Calculations on Hf2ZrTiN4 (C2/m) (+3% shear strain between [001] and [010]) with LDA yield a density of states within about 0.2 eV of the Fermi level of 0.362 states/eV per atom. In the lab, Mn2Au (I4/mmm) shows an ordered moment of 4 μB (tetragonal I4/mmm, for Mn, neutron powder diffraction). With LDA, we obtain for tetragonal Mn2Au intermetallic (I4/mmm) (remark: not the ground state) a density of states within about 0.2 eV of the Fermi level of 0.755 states/eV per atom, a mean Fermi velocity of 3.646 10⁵ m/s, a spin polarisation near the Fermi level of 4.24 % and a largest spin moment on one atom of 3.382 μB. Calculations on 9R metallic lithium (R-3m) (uniaxial strain ε = +1% along [0001]) with LDA yield a density of states within about 0.2 eV of the Fermi level of 0.501 states/eV per atom and a mean Fermi velocity of 7.607 10⁵ m/s. Calculations on monoclinic platinum germanide Pt3Ge (C2/m) (under 12 GPa pressure) with PBEsol (remark: doubtful) yield a density of states within about 0.2 eV of the Fermi level of 0.225 states/eV per atom. Calculations on TaMoC2 (P4/mmm) with PBEsol yield a density of states within about 0.2 eV of the Fermi level of 0.448 states/eV per atom, a mean Fermi velocity of 7.041 10⁵ m/s, a shear modulus (Hill average) of 214.7 GPa, a Young's modulus (Hill average) of 535.0 GPa, an elastic constant C11 of 630.4 GPa and an elastic constant C12 of 307.3 GPa. Calculations on hexagonal barium silver gold antimonide Ba2AgAuSb2 (P-6m2) with LDA (remark: doubtful) yield a density of states within about 0.2 eV of the Fermi level of 0.056 states/eV per atom. With SCAN, we obtain for rhombohedral tantalum molybdenum oxide Ta3MoO6 (R3) a density of states within about 0.2 eV of the Fermi level of 0.540 states/eV per atom. With PBE, we obtain for PtPd2 (I4/mmm) (on the lattice of PtNi2) a density of states within about 0.2 eV of the Fermi level of 1.425 states/eV per atom and a mean Fermi velocity of 4.050 10⁵ m/s. Calculations on trigonal IrAl intermetallic (P3m1) with optB86b-vdW yield a density of states within about 0.2 eV of the Fermi level of 0.519 states/eV per atom. Calculations on L12 Co3Ti (Pm-3m) with PBE yield a density of states within about 0.2 eV of the Fermi level of 1.092 states/eV per atom, a mean Fermi velocity of 2.413 10⁵ m/s, a spin polarisation near the Fermi level of -83.39 % and a largest spin moment on one atom of 1.136 μB. Calculations on orthorhombic Ag5AuSn2 intermetallic (Pmm2) (using the Ag5CuSn2 cell parameters) with PBE yield a density of states within about 0.2 eV of the Fermi level of 0.294 states/eV per atom. Calculations on orthorhombic NbRe3 intermetallic (Cmmm) with LDA+SOC yield a density of states within about 0.2 eV of the Fermi level of 1.029 states/eV per atom and a mean Fermi velocity of 4.782 10⁵ m/s.